Calculated properties

Within HSE, Cs2KCa2F7 (space group I4/mmm) is found to have a calculated minimum vertical gap between the valence and conduction bands of 8.50 eV.

Within HSE, BaMg2As2 (space group I4/mmm) is found to have a calculated minimum vertical gap between the valence and conduction bands of 1.76 eV and a calculated Eg (with SOC) of 1.12 eV.

Within HSE, K3NaSn2Se (space group Fd-3m) is found to have a calculated minimum vertical gap between the valence and conduction bands of 2.17 eV and a calculated Eg (with SOC) of 2.06 eV.

Within r²SCAN+rVV10, La2Bi4O8Te (space group P4/mmm) is found to have a calculated minimum vertical gap between the valence and conduction bands of 1.06 eV.

Within HSE, NaLiZnB2O5 (space group P-1) is found to have a calculated minimum vertical gap between the valence and conduction bands of 5.75 eV.

Within HSE, LiBaP (space group P63/mmc) is found to have a calculated minimum vertical gap between the valence and conduction bands of 1.69 eV and a calculated Eg (with SOC) of 1.65 eV.

Within HSE, MgCdNiO4 (space group Imma) is found to have a calculated minimum vertical gap between the valence and conduction bands of 1.81 eV and a calculated Eg (with SOC) of 1.61 eV.

Within HSE, LuCuSe2 (space group C2/m) is found to have a calculated minimum vertical gap between the valence and conduction bands of 2.14 eV.

Within HSE, GaAl3P4 (space group Pmn21) is found to have a calculated minimum vertical gap between the valence and conduction bands of 2.51 eV and a calculated Eg (with SOC) of 2.29 eV.

MoO(PO4) (space group P4/n) was studied in r²SCAN+U, where its calculated minimum vertical gap between the valence and conduction bands equals 2.38 eV.

Be2PoTe (space group P3m1) was studied in HSE, where its calculated minimum vertical gap between the valence and conduction bands equals 2.77 eV.

Cs2Cu2TeS (space group Pmmn) was studied in r²SCAN, where its calculated minimum vertical gap between the valence and conduction bands equals 1.85 eV.

Sr5Cr2O7 (space group Immm) was studied in HSE, where its calculated minimum vertical gap between the valence and conduction bands equals 2.51 eV.

Within HSE, CaMgTe2 (space group I-42d) is found to have a calculated minimum vertical gap between the valence and conduction bands of 3.56 eV and a calculated Eg (with SOC) of 3.33 eV.

Sn3Sb2O8F2 (space group P21/c) was studied in HSE06+D3, where its calculated minimum vertical gap between the valence and conduction bands equals 2.62 eV and its mass per unit volume equals 6.47 g/cc.

NiMnO2 (space group R-3m) was studied in r²SCAN+U, where its calculated minimum vertical gap between the valence and conduction bands equals 2.81 eV.

ZnBe2Se3 (space group Imm2) was studied in HSE, where its calculated minimum vertical gap between the valence and conduction bands equals 3.58 eV.

Be7C2N2 (space group P-4m2) was studied in HSE, where its calculated minimum vertical gap between the valence and conduction bands equals 2.65 eV.

Within HSE, CaCu(PO4)(OH) (space group P212121) is found to have a calculated minimum vertical gap between the valence and conduction bands of 4.03 eV.

Within HSE, NaAlI4 (space group Pnma) is found to have a calculated minimum vertical gap between the valence and conduction bands of 4.51 eV.

Within HSE, K3Sr2Ca2Bi3F20 (space group Amm2) is found to have a calculated minimum vertical gap between the valence and conduction bands of 5.97 eV.

TlBa2NbO6 (space group Fm-3m) was studied in HSE, where its calculated minimum vertical gap between the valence and conduction bands equals 4.08 eV, its mass per unit volume equals 7.49 g/cc and its energy above the convex hull of competing phases equals -23 meV/atom.

Ag2HgSiTe3Se (space group Cm) was studied in HSE, where its calculated minimum vertical gap between the valence and conduction bands equals 0.93 eV.

Within HSE, Na2SiTeSe2 (space group Cmc21) is found to have a calculated minimum vertical gap between the valence and conduction bands of 2.94 eV and a calculated Eg (with SOC) of 2.86 eV.

Be2AlCN (space group P63/mmc) was studied in HSE, where its calculated minimum vertical gap between the valence and conduction bands equals 4.24 eV.

Within HSE, wurtzite ZnTe (space group P63mc) is found to have a calculated minimum vertical gap between the valence and conduction bands of 2.35 eV. As measured, ZnTe (P63mc) has a band gap of 2.3 eV (nanostructure, micro-photoluminescence of single nanowires at room temperature).

Within HSE, zinc blende RuC is found to have a calculated minimum vertical gap between the valence and conduction bands of 1.75 eV and a calculated Eg (with SOC) of 1.24 eV.

Cs2AcF5 (space group Cmcm) was studied in PBE0, where its calculated minimum vertical gap between the valence and conduction bands equals 8.28 eV, its calculated Eg (with SOC) equals 8.10 eV, its mass per unit volume equals 5.43 g/cc and its energy above the convex hull of competing phases equals 56 meV/atom.

NdZnPO (space group P4/nmm) was studied in HSE (remark: 4f levels left out), where its calculated minimum vertical gap between the valence and conduction bands equals 1.71 eV and its calculated Eg (with SOC) equals 1.68 eV.

Within HSE, CsGaSe2-mC64 (space group C2/c) is found to have a calculated minimum vertical gap between the valence and conduction bands of 2.98 eV.

Within HSE, KReO4 (space group I41/a) is found to have a calculated minimum vertical gap between the valence and conduction bands of 5.67 eV.

Within r²SCAN+rVV10, InAl6Sb7 (space group P63) is found to have a calculated minimum vertical gap between the valence and conduction bands of 1.26 eV.